First-principles data

At the HISS level, a (001)-oriented surface of Mg$_{4}$Co (C2/c, monoclinic) (3.9 Å film) shows a magnetic moment per atom of 0.38 Bohr magnetons per atom.
According to TASK, the (100) surface of PuPd2Si2 (I4/mmm) (8.1 Å film) (remark: not the ground state) has a magnetic moment per atom of 1.19 Bohr magnetons per atom.
According to BEEF-vdW, the (111) surface of VPd3 (Pm-3m) (8.9 Å film) has a magnetic moment per atom of 0.35 Bohr magnetons per atom.
At the BEEF-vdW level, a (10$\bar{1}$0)-oriented surface of GdPdIn (P$\bar{6}$2m, hexagonal) (6.6 Å film) shows a magnetic moment per atom of 2.42 Bohr magnetons per atom.
At the DFT-LDA level, HoSI (Pmmn, orthorhombic) shows a magnetic moment per atom of 1.33 Bohr magnetons per atom.
At the GGA-PBEsol level, CrCoNi$_{2}$ (P4/mmm, tetragonal) (remark: doubtful) shows a magnetic moment per atom of 0.28 Bohr magnetons per atom.
At the HSEsol level, a (11$\bar{2}$0)-oriented surface of Fe$_{2}$CoNi$_{3}$ (P$\bar{3}$m1, trigonal) (4.9 Å film) (remark: doubtful: the cells may be in different spin or electronic states, so their differences needn't come from the stated change) shows a magnetic moment per atom of 1.82 Bohr magnetons per atom.
According to r²SCAN, the (100) surface of MnNi2Cu (I4/mmm) (3.6 Å film) has a magnetic moment per atom of 1.41 Bohr magnetons per atom.
According to DFT-LDA, a (100)-cut slab of Sr$_{2}$NiO$_{3}$Cl (about 8 Å thick, with Co for the outermost Ni) has a magnetic moment per atom of 0.34 Bohr magnetons per atom.
At the r²SCAN level, a (100)-oriented surface of V$_{2}$GeO$_{6}$ (C2/m, monoclinic) (20.6 Å film) shows a magnetic moment per atom of 0.22 Bohr magnetons per atom.
At the r²SCAN level, the (110) surface of MnAgAl2 (P4/mmm) (9.8 Å film) shows a magnetic moment per atom of 0.80 Bohr magnetons per atom.
At the GGA-PBEsol level, Fe$_{2}$Mn (P$\bar{3}$m1, trigonal) shows a magnetic moment per atom of 1.63 Bohr magnetons per atom.
At the r²SCAN level, the (010) surface of RbCo3O6 (C2/m) (4.2 Å film) shows a magnetic moment per atom of 0.60 Bohr magnetons per atom.
According to HSE, a (100)-oriented surface of LiGdO$_{2}$ (Pnma, orthorhombic) (11.3 Å film) has a magnetic moment per atom of 1.75 Bohr magnetons per atom.
At the r2SCAN+SOC level, TmCrO$_{4}$ (I4$_{1}$/amd, tetragonal) shows a magnetic moment per atom of 0.45 Bohr magnetons per atom.
At the SCAN+rVV10 level, L12-ordered CoPt$_{3}$ (remark: doubtful: the run may have ended in a false, metastable or unconverged electronic or spin state) shows a magnetic moment per atom of 0.80 Bohr magnetons per atom. In the lab, it shows a saturation moment per atom of 0.7 μB.